Simulation summary

compound & space group & system & method & remark & result & lab value \\
\hline
orthorhombic Mo3Ti2Nb & Amm2, No. 38 & - & PBEsol & - & near-Fermi-level density of states (DOS, window half-width ≈ 0.2 eV) 1.234 states/eV per atom; isotropic shear modulus μ (Hill approximation) 44.63 GPa; aggregate Young's modulus Y (VRH) 124.3 GPa; Drude plasma energy ħω_p averaged over directions 6.269 eV; bulk resistivity × MFP, directional mean 6.036 10⁻¹⁶ Ω m²; Poisson's ratio (Voigt–Reuss–Hill average) 0.393 & - \\
MoP & P-6m2 & +3.6% shear strain between [11-20] and [0001] & PBEsol & without LO-TO splitting & highest-frequency Γ mode without LO–TO splitting 443 cm⁻¹ & unstrained MoP (P-6m2): highest zone-centre phonon 409 cm⁻¹ (single crystal, Raman at room temperature) \\
tetragonal ordered Sc0.75In0.25N & I4/mmm, No. 139 & at 6 GPa & r2SCAN & - & V/N 11.5 Å³/atom & - \\
orthorhombic CaPb3Te4 & Cmmm, No. 65 & - & r2SCAN & - & theoretical direct gap Eg,dir 1.280 eV & - \\
tetragonal CuMg4Si & I422, No. 97 & - & r2SCAN+D4 & - & near-Fermi-level density of states (DOS, window half-width ≈ 0.2 eV) 0.331 states/eV per atom & - \\
trigonal ordered SbSeBr0.25Cl0.75 & P3m1, No. 156 & - & PET-OMat-S+D3(BJ) (machine-learned potential) & - & V/N 28.4 Å³/atom & - \\
rhombohedral MoY6O12 & R-3, No. 148 & -3% uniaxial strain along [11-20] & r2SCAN & - & strain energy per atom 6.897 meV/atom; uniaxial normal stress (compression negative) -5.510 GPa & - \\
rhombohedral TlYS2 & R-3m, No. 166 & - & HSE06 & - & theoretical bandgap 2.07 eV & - \\